- iridium [No. 63]: MS2 theoretical band gap 0.00 eV [lab value: Ir (Fm-3m): band gap = 0 eV (a metal, no gap)]
- Pb2TeSe(110) surface [No. 26], 12.9 Å slab: GGA-PBEsol theoretical band gap 0.68 eV [lab value: bulk PbSe0.5Te0.5 (alloy, Fm-3m): band gap = 0.3 eV (300 K, optical gap)]
- rutile germanium dioxide(100) surface [No. 136], 8.9 Å slab: PBE0@PBE theoretical band gap 4.80 eV [lab value: bulk GeO2 (rutile, P42/mnm): optical gap = 5.35 eV (direct-allowed transition)]
- wurtzite AlN [P63mc], (10-10) surface, 8.1 Å film: LDA theoretical band gap 2.66 eV [lab value: bulk AlN (P63mc): band gap = 6.02 eV (298 K, direct)]
- zirconium titanate(001) surface [No. 13], 5.2 Å slab: HSEsol theoretical band gap 4.66 eV [lab value: bulk ZrTiO4 (alloy, Pbcn): band gap = 3.65 eV (diffuse reflectance at room temperature)]
- Mg3Au [No. 194]: PBE+D3(BJ) theoretical band gap 0.00 eV
- Ge3H, nanosheet, H → Cl in the outermost H layer: HSE06 theoretical band gap 1.00 eV
- chromium monosilicide(001) surface [No. 198], 9.1 Å slab: WC (remark: doubtful) theoretical band gap 0.00 eV [lab value: bulk CrSi (P213): band gap = 0 eV (metallic, no gap)]
- CoFe [P-6m2], (11-20) surface, 4.9 Å film: GGA-PBEsol (remark: doubtful) theoretical band gap 0.00 eV [lab value: bulk CoFe (phase not stated): band gap = 0 eV (metallic, no gap)]
- AgIr3 [Pm-3m]: LDA theoretical band gap 0.00 eV
- boron nitride [No. 187]: revPBE theoretical band gap 4.40 eV [lab value: optical gap = 6.04 eV (deep-UV cryogenic micro-photoluminescence of the exciton)]
- CoNiGeSi [Pmn21], (010) surface, 15.9 Å film: LDA theoretical band gap 0.00 eV